{"formula": "Rh2 Ta1 V5", "sg": "P-4m2", "case": "+2% biaxial strain in the (001) plane", "xc": "DFT (r2SCAN)", "volume [Å³ per atom]": 14.5}
{"formula": "bismuth tungsten oxide (Bi2WO6)", "sg": "Aea2", "case": "+2% biaxial strain in the (100) plane", "xc": "hybrid DFT (HSE06)", "mean electron mass [electron masses]": 1.01}
{"formula": "ferrous niobate (FeNb2O6)", "sg": "P4_2/mnm", "xc": "DFT (r2SCAN)", "volume [Å³ per atom]": 11.5, "lab value": "FeNb2O6 (Pbcn): volume 11.43 Å³/atom (diffraction)"}
{"formula": "Al3 La2 Pd4 Si1", "sg": "P-4m2", "case": "+0.8% biaxial strain in the (100) plane", "xc": "rMS-RPBEl", "energy relative to the unstrained cell [meV/atom]": 1.134, "mean in-plane stress, positive in tension [GPa]": 1.317}
{"formula": "C7H6N4Se", "sg": "P-1", "xc": "DD-RSH-CAM", "computed band gap [eV]": 4.30}
{"formula": "ZrPt5Co2", "sg": "I4/mmm", "xc": "EAM (force field)", "lowest optical phonon at the zone centre (negative if imaginary) [cm⁻¹]": 67.80}
{"formula": "Al5 As1 Ga2 P6", "sg": "R3m", "xc": "hybrid DFT (HSE06)", "computed smallest direct gap [eV]": 2.755}
{"formula": "Al2 Fe3", "sg": "Fdd2", "case": "-2.4% biaxial strain in the (010) plane", "xc": "DFT-PBEsol", "density of states within about 0.2 eV of the Fermi level [states/eV per atom]": 0.792, "spin polarisation near the Fermi level [%]": -27.42, "largest spin moment on one atom [μB]": 1.960, "mean in-plane stress, positive in tension [GPa]": -7.620}
{"formula": "C6H4Br2O2S", "sg": "Pc", "case": "+1% biaxial strain in the (001) plane", "xc": "HSE06+D3(BJ)", "computed smallest direct gap [eV]": 4.224, "hole mass (harmonic mean over directions) [m_e]": 4.645}
{"formula": "Cu2 Mg3 Zn1", "sg": "Cmmm", "xc": "WC", "remark": "doubtful: it includes the strain energy of another functional's geometry", "energy of formation [eV per atom]": -0.06}
{"formula": "Cr2AlInSe6", "sg": "Cm", "case": "spins ferromagnetic", "xc": "hybrid DFT (HSE06)", "net moment [μB per atom]": 0.60}
{"formula": "C3H5AuClN", "sg": "P2_1/m", "xc": "optB88-vdW", "mean electron mass [electron masses]": 2.56}